Within PBEsol, HFeO2 in C2/c is found to have an atomic volume of 9 Å³ per atom. When HFeO2 (Cmc21) is measured, the volume is 9.32 Å³/atom (diffraction).
the scandium indium nitride ScInN2 in P3m1 (-0.75% biaxial strain in the (0001) plane) was studied in PBEsol (remark: without LO-TO splitting), where its ω_max(Γ) equals 568 cm-1.